DFT results

| Formula | Symmetry | System | measured | Theory | Remark | Result |
|---|---|---|---|---|---|---|
| CdCsKS4Si | I-4, No. 82 | - | - | DFT-r2SCAN | - | E_form -1.16 eV per atom |
| Cl6CsP | C2/c, No. 15 | - | - | r²SCAN+rVV10 | - | E_form -1.22 eV per atom |
| AcRu2Si2 | I4/mmm | - | - | PBEsol, fully quasi-harmonic | - | full-QHA αV/3 at 300 K (PBEsol) 7.5 ppm/K |
| Cs2O4U | I4/mmm, No. 139 | - | formation enthalpy -1930 kJ/mol (298.15 K, solution calorimetry) | DFT-r2SCAN | - | E_form -2.84 eV per atom |
| Dy2O6S | C2/c, No. 15 | - | - | DFT-r2SCAN | - | volume per atom 11.7 Å3/atom |
| L12 Rh3Th | - | - | - | DFT-PBEsol | - | line resistivity at 8 nm linewidth and 300 K (square cross-section) 18.4 μΩ·cm |
| wurtzite BrLi | P6_3mc, No. 186 | - | BrLi (Fm-3m): formation enthalpy -83.7 kcal/mol (single crystal, 298 K) | r²SCAN+rVV10 | - | E_form -1.72 eV per atom |
| tetragonal Si2W | - | - | - | isotropic Eliashberg theory in PBEsol | - | isotropic Eliashberg Tc 0.0 K |
| ordered SnSe0.5S0.5 | Pmc2_1, No. 26 | - | - | DFT-r2SCAN | - | electron effective mass m* 0.28 mₑ |
| AgCl5Cs2Sn | Ima2, No. 46 | - | - | DD-r²SCANH with spin-orbit coupling | - | lowest direct band-to-band transition energy minus band gap in DD-r2SCANH 0.10 eV |
| Li15Cu8Si8 | R3m | - | - | DFT-r2SCAN | - | density 3.67 g/cm³; ΔE vs. competing phases 13 meV atom⁻¹; E_coh 3.24 eV per atom; electronic DOS g(EF) 0.23 per eV per atom |
| BaBr6Pd | R-3, No. 148 | - | - | DFT-r2SCAN | - | E_form -1.07 eV per atom |
| HfOs2Sc | Fm-3m, No. 225 | - | - | DFT-PBEsol | - | E_form -0.51 eV per atom |
| SnSiF6 | P3 | - | - | DFT-r2SCAN | - | density 4.02 g/cm³; ΔE vs. competing phases 28 meV atom⁻¹; E_coh 4.67 eV per atom |
| CClF5 | R3m, No. 160 | - | - | rev-vdW-DF2 | - | net magnetization 0.00 μB/atom |
| CrB-type YSi | Cmcm | - | - | DFT-r2SCAN | - | phonon-limited resistivity at 300 K along the most conductive direction (r2SCAN) 11.60 μΩ·cm; ratio of the largest to the smallest principal resistivity calculated with r2SCAN 6.25; electrical resistivity due to phonon scattering at 77 K, calculated with Ziman's formula and the r2SCAN functional 2.67 μΩ·cm; temperature coefficient of the phonon-limited resistivity at 300 K in r2SCAN 0.39 % per K; τ_Drude (300 K, r2SCAN) 14.4 fs; ħω_p (r²SCAN) 3.79 eV |
| Hf2O6Si | Imm2, No. 44 | - | - | DFT-r2SCAN | - | net magnetization 0.00 μB/atom |
| Ag2S6Ta3Te | Amm2, No. 38 | - | - | DFT-r2SCAN | - | E_form -0.93 eV per atom |
| YPt2Al2 | I4/mmm | wavelength: 633, thickness: 10 | - | DFT-PBEsol | - | average 400–700 nm optical absorption per particle volume for a small spherical nanoparticle in water 27.6 μm² per μm³; average 700–1350 nm optical absorption per particle volume for a small spherical nanoparticle in water 4.0 μm² per μm³; imaginary part of the interband dielectric function averaged over 800–2500 nm 36.1 |
| AlF6Li3 | R3, No. 146 | - | - | DFT-PBEsol | without LO-TO splitting | highest Γ-point phonon frequency 591 1/cm |
| Rb2HfAs2 | Ibam | - | - | r²SCAN+rVV10 | - | volume per atom 35.6 Å3/atom |
| O3Rb2Sn2 | C2/c, No. 15 | - | - | r²SCAN+rVV10 | - | density 4.80 g/cm³; ΔE vs. competing phases -54 meV atom⁻¹; E_coh 4.07 eV per atom |
| Cl2Li5N | R-3m, No. 166 | - | - | r²SCAN+rVV10 | - | net magnetization 0.00 μB/atom |
| LuAsO4 | I41/a | - | - | DFT-r2SCAN | - | electron DOS mass 0.43 mₑ; electron effective mass in the lightest direction 0.43 mₑ; largest principal value of the conduction-band effective mass tensor 0.48 mₑ; splitting between the lowest and next conduction bands at the conduction band minimum 2.13 eV; DOS effective mass md* for holes 8.52 mₑ; effective hole mass mh* along the direction of smallest mass 2.54 mₑ |